Compound & Space group & System & Functional & Result & experimental value \\
\hline
Mn2GaAl2Ge & P4mm & - & PBE & a-axis lattice constant 3.860 Å; lattice parameter c 6.028 Å; mass density 5.662 g cm⁻³; nearest-neighbor distance averaged over all atoms 2.556 Å & - \\
TiHfSr$_3$O$_7$ & I4mm & (001) in-plane biaxial strain of -2.4% & r2SCAN & a-axis lattice constant 3.922 Å; lattice parameter c 20.88 Å; mass density 6.216 g cm⁻³; nearest-neighbor distance averaged over all atoms 2.125 Å; minimum distance from Sr to its nearest neighbors 2.465 Å; maximum distance from Sr to its first-shell neighbors 2.878 Å & - \\
titanium aluminum carbide 312 MAX phase & - & (0001) in-plane biaxial strain of +1.5% & PBEsol & a-axis lattice constant 3.097 Å; lattice parameter c 18.38 Å; mass density 4.234 g cm⁻³; nearest-neighbor distance averaged over all atoms 2.230 Å; minimum distance from C to its nearest neighbors 2.074 Å; maximum distance from C to its first-shell neighbors 2.196 Å & unstrained Ti3AlC2 (312 MAX phase, P63/mmc): density = 4.2 g/cm³; unstrained Ti3AlC2 (P63/mmc): a = 3.079, c = 18.589 Å (polycrystal, Rietveld refinement) \\
Ni$_3$Ta & Pmmn & - & PBE & a-axis lattice constant 4.251 Å; lattice parameter b 5.115 Å; lattice parameter c 4.551 Å; mass density 11.98 g cm⁻³; nearest-neighbor distance averaged over all atoms 2.536 Å; minimum distance from Ni to its nearest neighbors 2.528 Å & a = 4.25, b = 5.114, c = 4.542 Å (diffraction, on the paper's own axes) \\